ordered WS0.25Se1.75 [P3m1, no. 156], +2.4% (0001) biaxial strain / rev-vdW-DF2 / hole effective mass mh* harmonically averaged over directions: 0.891 m_0 / energy relative to the unstrained structure: 15.80 meV atom⁻¹ / mean biaxial stress (tension positive): 5.099 GPa
TiSiTe2 [Pmm2, no. 25], pressure: 3 GPa / rev-vdW-DF2 / longest Te–X distance (X = first-shell neighbor): 3.026 Å / (V − V0)/V0: -6.710 %
MgZnO2 [P-4m2], +2% biaxial strain in the (001) plane / PBE / theoretical minimum direct band gap: 1.898 eV [experimental value: MgZnO2 (alloy, P63mc): band gap = 4.5 eV (film)]
In4AlGaSe3S3 [Cm, no. 8], -1% (001) biaxial strain / PBE+D3(BJ) / hole effective mass mh* harmonically averaged over directions: 0.406 m_0 / energy relative to the unstrained structure: 1.009 meV atom⁻¹ / mean biaxial stress (tension positive): -0.692 GPa
In4Al3P3As4 [R3m, no. 160], +1% (0001) biaxial strain / PBEsol / hole effective mass mh* harmonically averaged over directions: 0.141 m_0 / energy relative to the unstrained structure: 2.093 meV atom⁻¹ / mean biaxial stress (tension positive): 1.362 GPa
CoNiBr4, isolated sheet, biaxial in-plane strain ε = +2.25% / r²SCAN / valence band maximum below the vacuum level: 6.9 eV
ordered Cd0.5Zn0.5S [P63mc, no. 186], -1% (10-10) biaxial strain / PBE0@PBE / theoretical minimum direct band gap: 3.180 eV
BiSbSe3 [C2, no. 5] / PBEsol / theoretical electronic band gap: 0.3 eV